crystal	symmetry	case	theory	remark	result	observed
InHg	R3̄m, No. 166	-	PET-OMAD-S (machine-learned potential)	-	volume 24.5 Å^3/atom	volume = 24.34 Å³/atom (diffraction)
indium metal (In)	I4₁/amd, No. 141	-	GGA-PBE	doubtful	ρ 6.758 g/cm3	In (distorted ccp, I4/mmm): density = 7.31 g/cm³
WZ aluminium arsenide	-	-	GW (G0W0 from PBE)	-	calculated electronic band gap 2.39 eV	AlAs (F-43m): band gap = 2.2 eV (298 K)
Be₂MgP₂	P3̄m1, No. 164	under uniaxial strain of -2.4% in the [112̄0] direction, other dimensions fixed	LDA	without LO-TO splitting	highest phonon wavenumber at q = 0 (without LO–TO splitting) 560 1/cm	-
hcp metallic silver	-	-	SCC-DFTB (tight binding)	-	DOS near EF (about ±0.2 eV) 0.351 states/eV per atom; mean Fermi speed 11.26 10⁵ m/s	-
GeO	Cmc21	at 2 GPa	LDA	-	calculated electronic band gap 1.44 eV	-
Mg₆SSe₄Te	P3m1, No. 156	-	GGA-PBE	-	elastic stiffness c13 30.83 GPa; elastic stiffness c33 66.92 GPa; elastic stiffness c44 13.80 GPa; Poisson's ratio (Hill) 0.343; polycrystalline longitudinal elastic wave velocity vl 4.521 km/s; shear sound speed (polycrystalline) 2.209 km/s	-
HfMoN2	P-3m1	-4.5% biaxial strain in the (0001) plane, other dimensions held	GGA-PBE	-	DOS near EF (about ±0.2 eV) 0.217 states/eV per atom; mean Fermi speed 4.134 10⁵ m/s; strain energy per atom 99.48 meV per atom; average in-plane stress (tensile positive) -35.72 GPa	-
Sb2OS2	-	sheet, +1.2% uniaxial strain in its plane, at right angles to a shortest lattice vector	GGA-PBEsol	-	calculated direct gap Eg,dir 1.883 eV	-
K2TaCl6	Fm-3m	+3% uniaxial strain along [110]	AM05	-	DOS near EF (about ±0.2 eV) 0.839 states/eV per atom	-
NbTa₂C₃	P3̄m1, No. 164	-	PET-OMat-S (machine-learned potential)	-	formation energy -0.60 eV per atom	-
VWTiC₂	R3m, No. 160	-	PET-MAD-S 1.6 (machine-learned potential)	-	volume 11.1 Å^3/atom	-
NaMnO2	P-1	at 4.5 GPa	GGA-PBEsol	-	net magnetic moment μ 0.00 μB/atom	-
ZnBe₃O₄	Amm2, No. 38	+2.4% shear, axes [001] and [010]	GGA-PBEsol	-	hole effective mass (harmonic mean over directions) 1.334 m_0; strain energy per atom 0.768 meV per atom; τ 1.218 GPa	-
PbGeSe₃	P3m1, No. 156	+3% isotropic strain within the (0001) plane	rVV10	-	DOS near EF (about ±0.2 eV) 0.506 states/eV per atom; strain energy per atom 7.452 meV per atom; average in-plane stress (tensile positive) 1.557 GPa	-
NiCoMn₂	Pmmm, No. 47	P = 8 GPa	rVV10	-	DOS near EF (about ±0.4 eV) 1.283 states/eV per atom; spin polarization near the Fermi level 0.34 %; maximum local spin moment 2.088 Bohr magnetons	-